Calculations on TaW₂ (space group Fmmm) (under biaxial strain of +2.4% in the (001) plane) with r2SCAN+SOC yield a volume of 16.9 A^3/atom. With LDA, we obtain for GaAsP₂S₆ (space group R3) a volume of 21.0 A^3/atom. When ScAuSn (F-43m) is measured, the volume is 22.04 Å³/atom (diffraction). With GGA-PBE, we obtain for half-Heusler ScAuSn (space group F-43m) a volume of 23.0 A^3/atom. In experiments on TaAl3 (I4/mmm) at ambient pressure, the volume is 15.75 Å³/atom (293 K, diffraction). With CHGNet 0.3.0 (machine-learned potential), we obtain for D022 TaAl3 (space group I4/mmm) (at 16 GPa) a volume of 14.4 A^3/atom. With r²SCAN, we obtain for Sn2Si7C (space group P1) a volume of 20.1 A^3/atom. With r²SCAN, we obtain for In₂AsSb (space group P4̄m2) a volume of 31.8 A^3/atom. With GGA-PBEsol, we obtain for Ga₃As₂Sb (space group Imm2) (under biaxial strain of +1.5% in the (001) plane) a volume of 24.9 A^3/atom. Calculations on RbMn₂O₃ (space group R3̄m) with PBE+U yield a volume of 18.3 A^3/atom. Calculations on Mn₂AuAl (space group Pmmm) (under biaxial strain of -0.75% in the (001) plane) with PET-OMat-S (machine-learned potential) yield a volume of 14.7 A^3/atom. Calculations on CaSc₂Si₂O₈ (space group P3̄c1) (under biaxial strain of -1.6% in the (0001) plane) with GGA-PBE yield a volume of 14.6 A^3/atom. With MACE-MPA-0+D3(BJ) (machine-learned potential), we obtain for SnSSe (space group P63mc) a volume of 24.0 A^3/atom. Calculations on chalcopyrite ZnSiP₂ (space group I4̄2d) with r²SCAN yield a volume of 18.9 A^3/atom. With GGA-PBE, we obtain for HfZrTi₂N₄ (space group F222) a volume of 10.9 A^3/atom. With r2SCAN+D3(BJ), we obtain for Ga₄Te₃Se (space group P3m1) ([0001] axis strained uniaxially by +2%) a volume of 29.4 A^3/atom. With PET-MAD-S 1.6 (machine-learned potential), we obtain for Ba₂HfZrO₆ (space group P4/mmm) (under biaxial strain of -2.4% in the (110) plane) a volume of 14.2 A^3/atom. Calculations on MgNi₃O₄ (space group R3̄m) (under biaxial strain of -2.4% in the (112̄0) plane) with rigid-ion Morse (force field) yield a volume of 9.0 A^3/atom. Calculations on BeCdNF (space group P3m1) (at 5 gigapascals) with GGA-PBEsol yield a volume of 13.1 A^3/atom. As measured, unstrained WSi2 (I4/mmm) has a volume of 13.48 Å³/atom (diffraction). Calculations on tetragonal WSi₂ (space group I4/mmm) (under biaxial strain of -1.5% in the (100) plane) with revPBE yield a volume of 13.5 A^3/atom. When unstrained InAs (F-43m) is measured, the volume is 27.79 Å³/atom (diffraction). With GFN1-xTB (tight binding), we obtain for zinc-blende InAs (space group F-43m) (+2% uniaxial strain along [001]) a volume of 28.2 A^3/atom. Calculations on SrBaRu₂O₆ (space group P4/mmm) with MACE-MPA-0 (machine-learned potential) yield a volume of 13.0 A^3/atom. Calculations on Co3PdSi4 (space group R3) (-2% biaxial strain in the (10-10) plane) with GFN1-xTB (tight binding) yield a volume of 12.1 A^3/atom. With GGA-PBE, we obtain for NaZn₄Bi₂ (space group R3̄m) a volume of 22.1 A^3/atom. Experimentally, CdTe (F-43m) has a volume of 34.01 Å³/atom (diffraction). With SevenNet-l3i5 (machine-learned potential), we obtain for wurtzite CdTe (space group P6₃mc) a volume of 36.4 A^3/atom. Calculations on BiFe2SbO6 (space group Cm) (-2% biaxial strain in the (100) plane) with GGA-PBE yield a volume of 13.9 A^3/atom.